{"compound": "Ca16Cr15SeO48", "space_group": "P-1", "method": "r2SCAN+U", "formation enthalpy [eV atom⁻¹]": -2.60}
{"compound": "PtTl", "space_group": "P6_3/mmc", "method": "DFT (r2SCAN)", "formation enthalpy [eV atom⁻¹]": -0.19}
{"compound": "AgCuCdSiSe4", "space_group": "I-4", "method": "r2SCAN+rVV10", "formation enthalpy [eV atom⁻¹]": -0.43}
{"compound": "In24VAs7O56", "space_group": "C2", "method": "DFT (r2SCAN)", "formation enthalpy [eV atom⁻¹]": -1.73}
{"compound": "La2SnSb", "space_group": "Cmcm", "method": "DFT (r2SCAN)", "formation enthalpy [eV atom⁻¹]": -1.21}
{"compound": "La2Sn2O7", "space_group": "Fd-3m", "method": "HSEsol", "formation enthalpy [eV atom⁻¹]": -2.73, "experimental value": "formation enthalpy = -3091 kJ/mol (drop solution calorimetry with the oxides' enthalpies)"}
{"compound": "α-TeO2", "space_group": "P41212", "method": "HSEsol", "formation enthalpy [eV atom⁻¹]": -1.01, "experimental value": "formation enthalpy = -321.9 kJ/mol (selected average of published calorimetric and EMF values)"}
{"compound": "Gd3CoGe2", "space_group": "Pnma", "method": "DFT (r2SCAN)", "formation enthalpy [eV atom⁻¹]": -0.74}
{"compound": "NiVTe2", "space_group": "Pmna", "method": "DFT (r2SCAN)", "formation enthalpy [eV atom⁻¹]": -0.41}
{"compound": "ScIn(AsO4)2", "space_group": "C2/m", "method": "hybrid DFT (HSE06)", "formation enthalpy [eV atom⁻¹]": -1.90}
{"compound": "NiOs2O6", "space_group": "P321", "method": "DFT (r2SCAN)", "formation enthalpy [eV atom⁻¹]": -1.16}
{"compound": "Ca5Pt2Sb", "space_group": "I4/mcm", "method": "DFT (r2SCAN)", "formation enthalpy [eV atom⁻¹]": -0.97}